DFT results

DFT-HSE06 gives a neutral O vacancy (site 3 of 3) in betaII-lithium manganese orthosilicate (32-site supercell) a calculated widest gap near the Fermi level of 3.933 eV, a calculated gap between filled and empty levels of 3.933 eV, a net spin moment of the cell of 20 μB and a largest spin moment on one atom of 4.310 μB. r2SCAN0 predicts that a neutral Cu vacancy in orthorhombic cesium copper tribromide (space group C222_1) (40-site supercell) has a calculated widest gap near the Fermi level of 0.984 eV and a largest spin moment on one atom of 0.657 μB. In experiments on undoped CsCuBr3 (orthorhombic, face-sharing octahedral dimers, C2221), the band gap is 1.8 eV (powder, 300 K, diffuse reflectance UV-Vis). DFT-HSE06 gives a neutral Pt vacancy (site 2 of 3) in a sheet of V2Pt3S3Se7 (30-site supercell) a calculated widest gap near the Fermi level of 1.090 eV, a calculated gap between filled and empty levels of 1.090 eV, a net spin moment of the cell of 4 μB and a largest spin moment on one atom of 1.224 μB. r2SCAN+D3(BJ) gives pyrochlore calcium pyroniobate a calculated widest gap near the Fermi level of 1.978 eV and a calculated gap between filled and empty levels of 1.978 eV. Experimentally, Ca2Nb2O7 (phase not stated) has a band gap of 4.3 eV (powder).